First-principles data

GeO2 in P6422 | vdW-DF-cx | cell volume per atom 16.5 Å³ per atom; vs experiment: GeO2 (P42/mnm): volume 9.21 Å³/atom (diffraction)
orthorhombic platinum monosilicide in Pnma | PBEsol | cell volume per atom 14.9 Å³ per atom; vs experiment: volume 14.79 Å³/atom (diffraction)